Simulation summary

According to DFT-PBEsol, Mg4RhNi intermetallic [P4/mmm, #123] has an intrinsic resistivity at 300 K of 7.4 μΩ·cm.
According to DFT-PBEsol, SrCuAg [P-6m2] has an intrinsic resistivity at 300 K of 8.7 μΩ·cm.
According to DFT-PBEsol, HfMoCN [P31m, #157] has an intrinsic resistivity at 300 K of 105.9 μΩ·cm.
According to DFT-PBEsol, yttrium zirconium boride (YZrB4) [Immm, #71] has an intrinsic resistivity at 300 K of 8.8 μΩ·cm.
According to DFT-PBEsol, yuanjiangite (AuSn) has an intrinsic resistivity at 300 K of 10.8 μΩ·cm. Experiment gives it a resistivity of 10 μΩ cm (nickel arsenide structure, 298 K, approximate).
According to DFT-r2SCAN, Ti2Nb2CN3 [Imm2, #44] has an intrinsic resistivity at 300 K of 32.0 μΩ·cm.
According to DFT-PBEsol, NiPd4Al5 intermetallic [P4/mmm, #123] (at the lattice parameters of NiCu4Al5) has an intrinsic resistivity at 300 K of 6.3 μΩ·cm.
At the DFT-PBEsol level, TiTaCu intermetallic [P4/nmm, #129] (at the lattice parameters of TiWCu) shows an intrinsic resistivity at 300 K of 20.3 μΩ·cm.
According to DFT-r2SCAN, Pd3Pt [I4/mmm] has an intrinsic resistivity at 300 K of 13.3 μΩ·cm.
According to DFT-PBEsol, TiNbSiC [P-6m2, #187] has an intrinsic resistivity at 300 K of 26.3 μΩ·cm.
According to DFT-r2SCAN, scandium gallium nitride (Sc3GaN) [Pm-3m, #221] has an intrinsic resistivity at 300 K of 22.0 μΩ·cm.
According to DFT-PBEsol, MoIr2 [Cmcm] has an intrinsic resistivity at 300 K of 18.3 μΩ·cm.
According to DFT-PBEsol, vanadium titanium tungsten silicide (VTiWSi6) [P2, #3] (at the lattice parameters of ZrTiWSi6) has an intrinsic resistivity at 300 K of 52.8 μΩ·cm.
According to DFT-PBEsol, niobium zirconium tantalum nitride (NbZrTa2N4) [Pmm2, #25] (at the lattice parameters of HfZrTa2N4) has an intrinsic resistivity at 300 K of 23.6 μΩ·cm.
At the DFT-PBEsol level, BaAl2 intermetallic [Fd-3m, #227] shows an intrinsic resistivity at 300 K of 28.5 μΩ·cm.
According to DFT-r2SCAN, Ta4GaSiN2 [P-6m2, #187] (remark: doubtful) has an intrinsic resistivity at 300 K of 89.8 μΩ·cm.
According to DFT-PBEsol, RuCuAl4 [R-3m] has an intrinsic resistivity at 300 K of 15.5 μΩ·cm.
At the DFT-PBEsol level, IrCoAl2 intermetallic [Fm-3m, #225] shows an intrinsic resistivity at 300 K of 4.7 μΩ·cm.
At the DFT-PBEsol level, hafnium copper germanide (HfCuGe) [P-6m2, #187] (at the lattice parameters of HfCuSn) shows an intrinsic resistivity at 300 K of 119.3 μΩ·cm.
According to DFT-PBEsol, YZrC2 [P4/mmm] (on the lattice of YZrN2) has an intrinsic resistivity at 300 K of 7.4 μΩ·cm.
According to DFT-r2SCAN, vanadium gold tin carbide (V4AuSnC2) [P-6m2, #187] has an intrinsic resistivity at 300 K of 52.1 μΩ·cm.
According to DFT-PBEsol, ordered Sr0.5Ca0.5PtGa2 [Amm2, #38] has an intrinsic resistivity at 300 K of 27.8 μΩ·cm.
According to DFT-PBEsol, Ba2Au2Zn intermetallic [Immm, #71] (at the lattice parameters of Ba2Rh2Zn) has an intrinsic resistivity at 300 K of 39.6 μΩ·cm.
At the DFT-PBEsol level, zirconium niobium nitride (ZrNb5N6) [P-6m2, #187] shows an intrinsic resistivity at 300 K of 22.4 μΩ·cm.
According to DFT-r2SCAN, scandium hafnium nitride (Sc2HfN3) [P-3m1, #164] has an intrinsic resistivity at 300 K of 13.3 μΩ·cm.
According to DFT-r2SCAN, Cd5Ag intermetallic [P-6m2, #187] has an intrinsic resistivity at 300 K of 7.0 μΩ·cm.
According to DFT-r2SCAN, LaCo2B2 [I4/mmm] (-3% biaxial strain in the (001) plane) has an intrinsic resistivity at 300 K of 20.7 μΩ·cm. In the lab, unstrained LaCo2B2 (I4/mmm) shows a resistivity of 70 μΩ cm (polycrystal, 300 K, DC four-probe).
At the DFT-PBEsol level, zirconium niobium selenide (ZrNbSe4) [I-4m2, #119] (-1% uniaxial strain parallel to [001]) shows an intrinsic resistivity at 300 K of 135.0 μΩ·cm.
According to DFT-PBEsol, AuAg2In [I-4m2] has an intrinsic resistivity at 300 K of 6.0 μΩ·cm.
According to DFT-r2SCAN, nickel tantalum phosphide (NiTaP2) [P63/mmc, #194] has an intrinsic resistivity at 300 K of 15.9 μΩ·cm.
At the DFT-r2SCAN level, SrZrCu2Zn2 intermetallic [P-3m1, #164] (at the lattice parameters of SrZrPt2Zn2) shows an intrinsic resistivity at 300 K of 39.8 μΩ·cm.
According to DFT-PBEsol, titanium niobium phosphide (TiNbP2) [P-3m1, #164] (at the lattice parameters of TiWP2) has an intrinsic resistivity at 300 K of 25.0 μΩ·cm.